First-principles data

- SrMg$_{2}$AsSb in P3m1, #156: r2SCANh calculated E$_{gap}$ 1.8 eV
- AuGeAs in P3m1, #156: GGA-PBEsol lowest ω$_{opt}$(Γ) (< 0 if imaginary) 108.8 cm⁻¹
- SrMoIr in P4/nmm, #129: HSE06 formation enthalpy 0.0 eV atom⁻¹
- TaMoGa in I4mm, #107: GGA-PBEsol near-Fermi-level density of states (DOS, window half-width ≈ 0.2 eV) 0.375 states/eV per atom, average band velocity magnitude at E$_{F}$ 3.711 10⁵ m/s, G$_{H}$ 102.5 GPa, Young's modulus (Voigt–Reuss–Hill average) 263.4 GPa, C11 312.8 GPa, C12 158.1 GPa
- HfTi$_{2}$O in Cmmm, #65: MACE-MPA-0 (machine-learned potential) formation enthalpy -1.5 eV atom⁻¹
- Mg$_{2}$La$_{2}$Sb$_{2}$N in I4/mmm, #139: HSE06 formation enthalpy -1.1 eV atom⁻¹
- CoPt$_{7}$ in Fm$\bar{3}$m, #225: HSE06 (remark: doubtful) volume per atom 15 Å^3/atom
- m-HfO$_{2}$, +3% shear strain between [100] and [010]: HLE17 calculated smallest direct gap 4.387 eV; vs observed: unstrained HfO2 (monoclinic, P21/c): smallest direct gap 5.61 eV (powder, 300 K, diffuse reflectance)
- GeTe in P3m1, #156: r2SCAN+rVV10 volume per atom 31 Å^3/atom; vs observed: GeTe (Fm-3m): volume 27.27 Å³/atom (diffraction)
- SnSeTe in C2/m, #12: rev-vdW-DF2 (remark: doubtful: it includes the strain energy of another functional's geometry) formation enthalpy -0.2 eV atom⁻¹
- MnAg$_{2}$ in P4/nmm, #129: HSE06 (remark: not the ground state; doubtful; without LO-TO splitting) ω$_{max}$(Γ) 189 cm⁻¹
- 1T-PdSe$_{2}$, at 2 GPa: vdW-DF-C09 volume per atom 19 Å^3/atom; vs observed: PdSe2 (Pbca) at ambient pressure: volume 21.20 Å³/atom (diffraction)